Computed values

| Formula | Symmetry | measured | Method | Result |
|---|---|---|---|---|
| Ca3Pd4In4 | I-43m, no. 217 | - | linear response in PBEsol | total EPC strength 0.32 |
| MoSe2 (molybdenum diselenide) | P6_3/mmc, no. 194 | static permittivity = 17.8 (2H, in the basal plane, infrared reflectivity) | HSE06+D3 | static relative permittivity 13.7 |
| USi3 (uranium trisilicide) | Pm-3m, no. 221 | volume = 16.44 Å³/atom (diffraction) | DFT-r2SCAN | average volume per atom 16.3 Å³/atom |
| Ba2BiAlO6 | Fm-3m | - | DFT-HSE06 | calculated direct gap Eg^dir 1.46 eV; crystal density 7.59 g/cm3; ΔE vs. competing phases 51 meV/atom |